Calculated properties

At the MACE-MPA-0 (machine-learned potential) level, B20 MnSi (space group P213) shows a volume of 11.8 Å³ per atom. In experiments on it, the volume is 11.82 Å³/atom (diffraction).

At the DFT-PBEsol level, HfZr2TiO8 (space group Cm) (+0.75% biaxial strain in the (010) plane) shows a volume of 13.5 Å³ per atom.

At the DFT-PBEsol level, HfTiSi2O8 (space group I-4m2) shows a volume of 10.2 Å³ per atom.

According to MACE-MPA-0 (machine-learned potential), zinc germanium nitride (ZnGeN2) (space group R-3m) has a volume of 10.1 Å³ per atom. Measurements on ZnGeN2 (Pna21) find a volume of 11.40 Å³/atom (diffraction).